* AlInZn₃O₆ (No. 160), uniaxial strain ε = -2.4% along [1-100]: DFT-PBEsol volume 11 Å^3/atom
* Zn₂CaSb₂ (No. 164), +3% (0001) biaxial strain: DFT-PBE volume 27 Å^3/atom [measured: unstrained Zn2CaSb2 (P-3m1): volume 25.50 Å³/atom (diffraction)]
* parascandolaite (potassium magnesium fluoride): LAK volume 12 Å^3/atom [measured: volume 12.67 Å³/atom (diffraction)]
* ordered Ge₀.₅Si₀.₅O₂ (No. 65), -3% (001) biaxial strain: rigid-ion Morse (force field) volume 9 Å^3/atom